Calculations on CoNi4Pt (#65) with DFT-r2SCAN yield a mean atomic volume of 11.5 A^3/atom.
Calculations on Zr3O2 (#152) with DFT-r2SCAN yield a mean atomic volume of 15.2 A^3/atom.
With DFT-r2SCAN, we obtain for MnZn (#123) (non-spin-polarized) a mean atomic volume of 11.9 A^3/atom. In the lab, MnZn (Pm-3m) shows a volume of 14.47 Å³/atom (diffraction).
Calculations on Mn3FeS4 (#31) with DFT-r2SCAN yield a mean atomic volume of 20.8 A^3/atom.
Calculations on Ca8CoBi3N3 (#123) with r²SCAN+rVV10 yield a mean atomic volume of 22.1 A^3/atom.
Calculations on CsRbSc6In6(NO2)2F40 (#2) with DFT-r2SCAN yield a mean atomic volume of 15.5 A^3/atom.
With DFT-r2SCAN, we obtain for Ta2RuAu (#129) a mean atomic volume of 16.8 A^3/atom.
Calculations on Sc2SbTe3 (#99) with r²SCAN+rVV10 yield a mean atomic volume of 27.6 A^3/atom.